Calculated properties

* ZnCdC2N4 in R-3m, 2 + 2 superlattice: HSE06 computed electronic band gap 3.5 eV
* CaMgSbI, atomically thin sheet, bilayer, one layer rotated by 180°, I directly above I: HSEsol computed electronic band gap 2.1 eV
* La₂Pd₄Sb₂AsP in P2₁/m, (2,2) superlattice: HSE06 computed electronic band gap 0.0 eV
* PtSnO in Pca2₁: HSE06 computed electronic band gap 1.4 eV
* Hg₃ZnSeSTe₂ in P3m1, (1,1) superlattice: TASK computed electronic band gap 0.0 eV
* Sr₄CuAuBi₂ in P4/nmm, (2,2) superlattice: HSE06 computed electronic band gap 0.4 eV
* V6PdPt in P-4m2, 2 + 2 superlattice: HSE06 computed electronic band gap 0.0 eV
* InSb₂Se, atomically thin sheet, bilayer, parallel stacking, Sb over Se: HSE06+D3(BJ) computed electronic band gap 0.0 eV
* Sr2AgPdAu8 in P-6m2, 1 + 1 superlattice: rSCAN computed electronic band gap 0.0 eV
* rutile SnO₂ in P4₂/mnm: LDA computed electronic band gap 1.0 eV [observed: band gap = 3.7 eV (rutile, 0 K)]
* wurtzite GaP: HSE06 computed electronic band gap 2.1 eV [observed: GaP (P63mc): band gap = 2.19 eV (nanostructure, film, 10 K, photoluminescence excitation)]
* Sc₃Pt₂ in P3̄m1: WC computed electronic band gap 0.0 eV
* Ti₃Hf in P6₃/mmc: vdW-DF3-opt1 computed electronic band gap 0.0 eV
* Pd₃Se in Cmcm: HISS computed electronic band gap 0.0 eV
* Co₄Fe₂AlGa in Pmmn, (2,2) superlattice: LDA computed electronic band gap 0.0 eV
* Ca₃MgC in Pm3̄m: LDA computed electronic band gap 0.0 eV
* PbZrO₃ in Amm2: r2SCAN computed electronic band gap 3.1 eV
* MgGeAs₂ in I4̄2d: PBEsol computed electronic band gap 0.7 eV
* BaPdAgBiSb in P4/nmm, (1,1) superlattice: vdW-DF-cx computed electronic band gap 0.0 eV
* V₃Mo₃RhGa in R3, (1,1) superlattice: r2SCAN computed electronic band gap 0.0 eV
* HfZr₃Ti₃In in P6̄m2, (1,1) superlattice: N12-SX computed electronic band gap 0.0 eV
* TiPtNiCd in I4̄m2: r2SCAN-L computed electronic band gap 0.0 eV
* Cs₂BaSrSb₂ in Pccm, (1,1) superlattice: DD-r2SCANH computed electronic band gap 2.0 eV
* LaPdGe₂Si in I4mm: HSE06 computed electronic band gap 0.0 eV
* MnSnNi₆ in P4/mmm, (2,2) superlattice: MS-PBEl computed electronic band gap 0.0 eV
* EuAgAs in P6₃/mmc: HSE06 computed electronic band gap 0.0 eV
* MnCu4ZnIn2 in P4/mmm: HISS computed electronic band gap 0.0 eV
* LaTaFeSn₂ in Cmme, (1,1) superlattice: BEEF-vdW computed electronic band gap 0.0 eV
* CaLaTeSe in P4/mmm, (3,3) superlattice: r2SCAN computed electronic band gap 0.0 eV
* SnSiO4 in I-4m2: DD-r2SCANH computed electronic band gap 5.7 eV
* AlAs in P4₂/mnm: r2SCAN computed electronic band gap 1.8 eV [observed: AlAs (F-43m): band gap = 2.16 eV (approximate)]
* B2AsP in P-4m2, 4 + 4 superlattice: DD-PBE0 computed electronic band gap 1.3 eV